When cubic Li6AsO5Cl [No. 216] ((001) biaxial strain, ε = +0.75%) is calculated with SevenNet-l3i5 (machine-learned potential), the strain energy Es is 0.378 meV/atom and the average in-plane stress (tensile positive) is 0.673 GPa.
When an isolated sheet of MoWSe4 is calculated with PBE0@PBE, the electron affinity is 3.00 eV.
We ran MACE-MPA-0 (machine-learned potential) on tetragonal lanthanum copper oxyselenide (LaCuOSe) [No. 129] and found that its V/N is 18.4 Å³ per atom. When it is measured, the volume is 18.19 Å³/atom (diffraction).
When rhombohedral WZrSiN [No. 160] (constrained to the ZrTaSiN lattice) is calculated with r2SCAN, the average DOS within approximately ±0.2 eV of the Fermi level is 0.675 states/eV per atom and the Fermi velocity averaged over the Fermi surface is 3.229 10⁵ m/s.
When orthorhombic SnTiS4 [No. 74] is calculated with PBEsol, the V/N is 21.1 Å³ per atom.
When cubic cobalt monosilicide (CoSi) [No. 225] is calculated with r2SCAN (remark: doubtful: it includes the strain energy of another functional's geometry), the energy per atom referenced to the P213 structure is 770.2 meV/atom.
We ran r2SCAN on rhombohedral SbScAl2O6 [No. 146] and found that its harmonic average of the effective mass of holes over crystal directions is 1.500 m_e.
We ran LDA on HgZnSe2 [P3m1] (on the lattice of HgZnS2) and found that its nearest-neighbor distance averaged over all atoms is 2.379 Å and its avg. NN distance at the Se site (4 neighbors) is 2.420 Å.
We ran MACE-MPA-0+D3(BJ) (machine-learned potential) on monoclinic Sc2GeSiO7 [No. 8] and found that its ΔEf is -3.08 eV atom⁻¹.
We ran vdW-DF-C09 on rhombohedral Al8P5As2Sb [No. 160] and found that its ΔEf is -0.49 eV atom⁻¹.
We ran rev-vdW-DF2 on trigonal Re2SSeTe2 [No. 156] (constrained to the W2SSeTe2 lattice) and found that its average DOS within approximately ±0.2 eV of the Fermi level is 0.945 states/eV per atom.
When CaCu5-type SrCu5 [P6/mmm] (+4.5% biaxial strain in the (0001) plane, other dimensions held) is calculated with PBEsol, the average DOS within approximately ±0.2 eV of the Fermi level is 0.430 states/eV per atom.
When monoclinic WZrGe2Si2 [No. 5] is calculated with rSCAN, the average DOS within approximately ±0.2 eV of the Fermi level is 0.204 states/eV per atom.
We ran PBEsol on KTaO3 [Pm-3m] and found that its θD from the mean sound velocity is 606.3 K. As measured, it has a Debye temperature of 594 K (cubic perovskite, from elastic constants, low-temperature limit).
We ran PET-OMat-S (machine-learned potential) on orthorhombic Al4Au [No. 68] and found that its V/N is 18.3 Å³ per atom.
When monoclinic Nb3TaN4 [No. 5] (shear strain of +2.25% between the [100] and [001] directions) is calculated with HSE06, the computed band-gap energy is 0.89 eV.
When InGaAl2Sb4 [P-4m2] (-2% uniaxial strain along [110]) is calculated with PBE, the computed band-gap energy is 0.24 eV.
When tetragonal Hf2ZrBa3O9 [No. 123] is calculated with PBEsol, the conduction-band effective mass is 0.51 m_e.
We ran PET-OMat-S (machine-learned potential) on cubic PdBe5 [No. 216] ((110) biaxial strain, ε = -0.5%) and found that its strain energy Es is 0.504 meV/atom and its average in-plane stress (tensile positive) is -1.819 GPa.
When tetragonal CuCoAl2 [No. 123] (+0.8% axial strain in the [110] direction) is calculated with PBEsol, the average DOS within approximately ±0.2 eV of the Fermi level is 0.499 states/eV per atom, the Fermi velocity averaged over the Fermi surface is 4.355 10⁵ m/s, the strain energy Es is 0.479 meV/atom and the axial stress under uniaxial loading (tensile positive) is 1.502 GPa.
We ran PBEsol on orthorhombic Na2Te3 [No. 64] and found that its crystal density is 4.706 g/cm^3, its nearest-neighbor distance averaged over all atoms is 3.083 Å, its unit-cell parameter a is 8.208 Å, its b lattice parameter is 10.46 Å, its cell length c is 7.050 Å and its mean first-shell distance ⟨R⟩ for the Te site is 2.993 Å.
We ran PBE+rVV10L on CoNi3Ge2Si2 [P4mm] (-0.8% uniaxial strain along [001]) and found that its average DOS within approximately ±0.2 eV of the Fermi level is 0.224 states/eV per atom.
When orthorhombic ZnTe2O5 [No. 60] is calculated with HSE06, the computed min. direct gap is 3.317 eV.
We ran PET-OMat-S (machine-learned potential) on V6SnSb [Pm-3] (+2% biaxial strain in the (110) plane) and found that its V/N is 15.4 Å³ per atom.